Computed values

r²SCANh run on K3B6O10Cl in R3m finished: high-frequency dielectric constant = 2.37, lowest zone-center optical phonon frequency = 65 cm^-1, maximum zone-center phonon frequency with LO-TO splitting = 1457 cm^-1
r²SCAN run on (0001)-oriented Sc9Cd3O2 surface in P-3m1 finished: electron work function = 3.97 eV
r²SCAN run on Hf4AlC2 in Cmcm finished: shear modulus G = 115 GPa, modulus of elasticity = 280 GPa
r²SCAN+rVV10 run on Sc4As3Te in Cmmm finished: shear modulus G = 60 GPa, modulus of elasticity = 146 GPa
Boltzmann equation in r²SCAN run on Y3InS6 in R3 finished: relative coherence contribution to the lattice thermal conductivity at 300 K (BTE, r2SCAN) = 8.00 %, lattice thermal conductivity anisotropy ratio κ_max/κ_min at 300 K (BTE, r2SCAN) = 1.11, lowest principal lattice thermal conductivity at 300 K from the phonon Boltzmann equation with r2SCAN force constants = 2.87 W/m-K, ⟨Γ/ω⟩ (phonon BTE, r2SCAN, 300 K) = 2.60 %, r2SCAN direction-averaged lattice thermal conductivity κ_L at 300 K = 2.98 W/m-K
Meep, on r²SCAN with the gap of HSE06 run on CaCd7O8 in P-6m2 finished: metalens zone efficiency at 532 nm = 23.3 %
r²SCAN run on lead zirconate in Amm2 finished: cell volume per atom = 14.7 Å³/atom [lab value: volume 14.36 Å³/atom (diffraction)]
HSE06+D3 run on cinnabar (mercury sulfide) in P3221 finished: ω_max(Γ) in HSE06 without LO-TO splitting = 350 cm^-1, HSE06 IR intensity ratio I_max/ΣI = 27 %, integrated molar absorption coefficient of the strongest IR line at the HSE06 level = 131 km/mol per formula unit, ΣI_IR/V (all modes, HSE06) = 10.70 km/mol per Å³ [lab value: highest zone-centre phonon 342 cm⁻¹ (Raman and infrared spectroscopy)]
r²SCAN run on ordered K0.5Na0.5MgSi2O5F in C2/m finished: high-frequency dielectric constant = 2.37, lowest zone-center optical phonon frequency = 75 cm^-1, maximum zone-center phonon frequency with LO-TO splitting = 1148 cm^-1
HSE06 with spin-orbit coupling where it matters, at 300 K run on ordered Ga0.25Al0.75N in Pmn21 finished: HSE06 hole DOS mass = 1.63 mₑ
r²SCAN+rVV10 run on Ho3GaTe2 in Immm finished: Λ_50 at 300 K (phonon BTE, r2SCAN) = 37.8 nm, four-phonon contribution to the total scattering rate of heat-carrying phonons at 300 K (BTE, r2SCAN) = 10.5 %
phonons at Γ and the response to a field (r²SCAN+rVV10) run on PbSc2Te4 in C2/m, temperature: 300, carriers: electrons, doping: 19 finished: zero-frequency dielectric constant ε(0) given to AMSET = 28.3, effective polar optical phonon energy ħω_po = 19 meV
r²SCAN run on Ca2Hf3O8 in C2/m finished: high-frequency dielectric constant ε_∞ (r2SCAN) = 3.60
r²SCAN, with independent particles run on ThAl3 in P63/mmc finished: imaginary part of the film's refractive index at 193 nm = 2.71, film refractive index at 193 nm = 1.12, thickness giving an optical density (OD) of 3 at a wavelength of 193 nm = 41 nm
Meep, on r²SCAN with the gap of HSE06 run on MgMnZr2O6 in R3 finished: extinction ratio of the wire-grid polariser at a wavelength of 248 nm = 3.5 dB, wire-grid polarizer transmittance at 248 nm = 87 %
r²SCAN run on In2SnTe in I-42d finished: calculated E_P at the smallest direct gap = 14.28 eV
r²SCAN run on MnFe3Al4 in P4/mmm finished: cell volume per atom = 13.0 Å³/atom
r²SCAN+rVV10 run on cadmium indium sulfide in Fd-3m finished: formation energy per atom = -0.82 eV atom⁻¹
r²SCAN run on In3AsP2 in Imm2 finished: net spin moment = 0.00 μ_B/atom
r²SCAN, harmonic run on Sr6ScAl(BO3)6 in R-3, element: Sr finished: 1D u_rms(Sr) at 298 K (r2SCAN) = 0.08 Å
r²SCAN run on NiCr2Te4 in Fd-3m finished: ratio of the two largest principal plasma energies (smaller/larger) = 1, solar absorptance α_s (flat surface) = 58 %, visible light transmittance of a film 10 nm thick = 43 %, LSPR quality factor −ε′/ε″ (λ = 532 nm) = 0.00, R at 532 nm = 35 %, ΔR between polarizations at 532 nm = 0 points
r²SCAN, with independent particles run on Mg2Ni5B4 in C2/m finished: imaginary part of the film's refractive index at 365 nm = 2.27, film refractive index at 365 nm = 1.94
r²SCAN run on (1 0 -1)-oriented barium disulfide surface in C2/c finished: IP = 4.97 eV
HSE06 run on Ca2AlPN4 in P21/m finished: net spin moment = 0.00 μ_B/atom